Within MACE-MPA-0 (machine-learned potential), CdScBi (space group P4/nmm) is found to have an energy of formation of -0.3 eV/atom.

LaCmBr₃Cl₃ (space group P6̄) was studied in r2SCAN+SOC, where its calculated band gap equals 3.3 eV.

Within DFT-r2SCAN, KScS₂ (space group P6₃/mmc) is found to have a hole mass (harmonic mean over directions) of 0.601 m_e.

C₂H₃AuClN (space group P2₁/m) was studied in HSE06+BSE, where its binding energy of the lowest direct exciton equals 1.190 eV, its energy of the lowest bright exciton equals 3.403 eV, its onset of strong absorption (10 per μm) equals 3.263 eV, its reflectance at 589 nm equals 12.14 % and its refractive index at 589 nm equals 2.070.

Within TPSS, CrIr₃ (space group Pm3̄m) ([111] axis strained by +1.5%, remaining dimensions unchanged) is found to have a net moment of 0.3 μB/atom.

Within sX-LDA, NaBaVF6 (space group P312) (+1% biaxial strain in the (0001) plane) is found to have a net moment of 0.2 μB/atom.

HfTiO4 (space group P-421m) (+1% biaxial strain in the (001) plane, other dimensions held) was studied in DFT-PBEsol, where its mean distance to the nearest neighbour equals 1.975 Å, its shortest distance from Ti to its first shell of neighbours equals 1.939 Å and its longest distance from Ti to its first shell of neighbours equals 2.033 Å.

LaInGeN2O2 (space group P3m1) (on the lattice of LaYGeN2O2) was studied in DFT-HSE06, where its calculated band gap equals 1.8 eV.

Within DFT-r2SCAN, Ca8Rh (space group Fm-3m) is found to have a longitudinal speed of sound in a polycrystal of 3.901 km/s, a transverse speed of sound in a polycrystal of 2.058 km/s and an elastic Debye temperature of 201.8 K.

Y₂ScNi₉ (space group R3̄m) was studied in SevenNet-0 (machine-learned potential), where its volume equals 14 Å³/atom.

Within SevenNet-0 (machine-learned potential), LiNaBi₂Ti₄O₁₂ (space group Amm2) is found to have a lowest optical phonon at the zone centre (negative if imaginary) of -55.46 cm⁻¹.

Ta₆O (space group C2/m) was studied in DFT-HSE06, where its density of states within about 0.4 eV of the Fermi level equals 0.410 states/eV per atom.

Within DFT-PBEsol, FeCo₂Ni₉ (space group P4/mmm) (at a pressure of 4 GPa) is found to have a transverse speed of sound in a polycrystal of 3.544 km/s and an elastic Debye temperature of 541.8 K.

Within DFT-PBEsol, AgCr₄MnSe₈ (space group F4̄3m) ((001)-plane biaxial strain: -1.6%) is found to have a density of states within about 0.4 eV of the Fermi level of 0.270 states/eV per atom, a spin polarisation near the Fermi level of 86.15 %, a largest spin moment on one atom of 3.973 μB, an energy relative to the unstrained cell of 2.891 meV/atom and a mean in-plane stress, positive in tension of -1.353 GPa.

Within SCAN, ordered Zr₀.₅Ti₀.₅Si (space group Pmm2) (at a pressure of 3 GPa) is found to have a density of states within about 0.4 eV of the Fermi level of 0.499 states/eV per atom.

SrWF₆ (space group Fm3̄m) was studied in WC (remark: without LO-TO splitting), where its top optical phonon equals 665 cm-1.

Within DFT (LDA), Re₂Pt₂Se₅Te₃ (space group P3m1) (remark: doubtful) is found to have a largest spin moment on one atom of 0.910 μB.

Within DFT-HSE06, MgCu2ZnO4 (space group Pmm2) is found to have a largest spin moment on one atom of 0.674 μB.

U₃Si (space group I4/mmm) (relaxed from Fmmm) was studied in MS-PBEl, where its volume equals 18 Å³/atom. In experiments on U3Si (Pm-3m), the volume is 20.52 Å³/atom (diffraction).

Within M06-SX, Ir3CuAl4 (space group P2/m) is found to have a calculated band gap of 0.0 eV.

Within DFT-PBEsol, Ti₃TaC₂N₂ (space group R3̄m) ((101̄0)-plane biaxial strain: +0.75%) is found to have a volume of 10 Å³/atom.

CsO₂Cl (space group Cmcm) ((100)-plane biaxial strain: +1.5%) was studied in HSE06+BSE, where its binding energy of the lowest direct exciton equals 3.380 eV.

Within vdW-DF-cx, delafossite ScCuO2 (space group R-3m) is found to have a bulk modulus of 145 GPa.

Within PET-OMAD-S (machine-learned potential), PbS (space group Amm2) is found to have an energy of formation of -0.4 eV/atom. Experimentally, PbS (Fm-3m) has a formation enthalpy of -100.4 kJ/mol (298 K).